rhombohedral In$_2$O$_3$ by PBE -> cell volume per atom 13.2 Å3/atom; vs observed: volume 12.61 Å³/atom (diffraction)
Li2Mo6P3Cl3 [Pm] by PBE+D3(BJ) -> cell volume per atom 18.1 Å3/atom
LiAg$_2$, (001) surface slab, approximately 14 Å in thickness, {0001}-oriented in the parent hexagonal frame, gold in place of the outermost silver by PBEsol -> mean nearest-neighbour distance 2.774 Å, thickness between the outermost atoms 11.96 Å, nearest-neighbour distance from a substitution site to the rest of the slab 2.807 Å
CdZnSe2 [P3m1] by HSE06@PBE -> calculated energy gap 1.55 eV; vs observed: CdZnSe2 (alloy, F-43m): band gap 2.1 eV (experimental value quoted from Adachi's 2009 compilation)
Sc$_2$YN$_3$ [#139], (110) slab, 4.6 Å thick film by PBEsol -> E$_{vac}$ − E$_{VBM}$ 2.97 eV
TiPdSi$_2$ [#31] by PET-MAD-S 1.6 (machine-learned potential) -> cell volume per atom 14.3 Å3/atom
2H Cu$_3$Al martensite by PBEsol+D3(BJ) (remark: doubtful: it includes the strain energy of another functional's geometry) -> ΔH$_f$ -0.17 eV atom⁻¹; vs observed: Cu3Al (phase not stated): formation enthalpy -16.8 kcal/mol (298 K)
Li2O [R-3m], neutral Li vacancy, under +1.6% of biaxial strain in the (111) plane, 24-atom cell, O-rich by PBE (remark: doubtful: it includes the strain energy of another functional's geometry) -> defect formation energy 0.80 eV